First-principles data

At the HSE06@PBE level, BN (space group F-43m) shows a theoretical Eg (direct) of 10.62 eV. As measured, BN (hexagonal layered, P63/mmc) has a smallest direct gap of 6.36 eV (film, 300 K, photocurrent excitation spectroscopy).
According to DFT-LDA, orthorhombic ZnMg3O4 (space group Cmmm) has a theoretical Eg (direct) of 3.250 eV.
At the HSE06 hybrid DFT level, tetragonal VLuS4 (space group I4_1/amd) shows a theoretical Eg (direct) of 1.490 eV.
At the DFT (PBEsol) level, orthorhombic Sn2CdMgO6 (space group Pmn2_1) shows a theoretical Eg (direct) of 1.576 eV.
At the SCAN level, trigonal SiGe (space group P-3m1) shows a theoretical Eg (direct) of 0.963 eV.
At the HSE06 hybrid DFT level, stannite CZTSe shows a theoretical Eg (direct) of 0.616 eV. When Cu2ZnSnSe4 (tetragonal, I-4) is measured, the band gap is 1.0 eV.
At the r2SCAN+D3(BJ) level, rhombohedral HgPbTe2 (space group R3m) (biaxial ε∥ = +3.6%, (0001) plane) shows a theoretical Eg (direct) of 0.612 eV.
According to DFT (PBE), cubic spinel germanium(IV) nitride has a theoretical Eg (direct) of 1.897 eV.
According to GW (G0W0 from PBE), ScGaN2 (space group R-3m) has a theoretical Eg (direct) of 3.708 eV.
According to revTPSS, monoclinic Sn3TiS4Se4 (space group C2/m) (remark: doubtful: the gap is so narrow that the bands may be crossed or inverted) has a theoretical Eg (direct) of 0.256 eV.
At the DFT (PBE) level, trigonal Hg2Cd4SeTe5 (space group P3m1) (remark: doubtful: the gap is so narrow that the bands may be crossed or inverted) shows a theoretical Eg (direct) of 0.051 eV.
At the HSE06@PBE level, monoclinic SnCdGe2O7 (space group C2) (+1% axial strain in the [100] direction) shows a theoretical Eg (direct) of 3.831 eV.
According to DFT (PBEsol), tetragonal SrNa2GeS4 (space group I-42m) (uniaxial [001] strain of +3%, laterally clamped) has a theoretical Eg (direct) of 2.389 eV. Measurements on unstrained SrNa2GeS4 (R3c) find a band gap of 3.8 eV (powder, optical absorption edge).
At the DFT (PBE) level, tetragonal SnHfSr2O6 (space group I4/m) (-1% axial strain in the [110] direction) shows a theoretical Eg (direct) of 4.660 eV.
At the DFT-LDA level, Bi3InS3Se3 (space group R3m) (+2% biaxial strain in the (001) plane) shows a theoretical Eg (direct) of 0.238 eV.
At the DFT (PBE) level, monoclinic SnGeSi4O12 (space group C2) shows a theoretical Eg (direct) of 3.864 eV.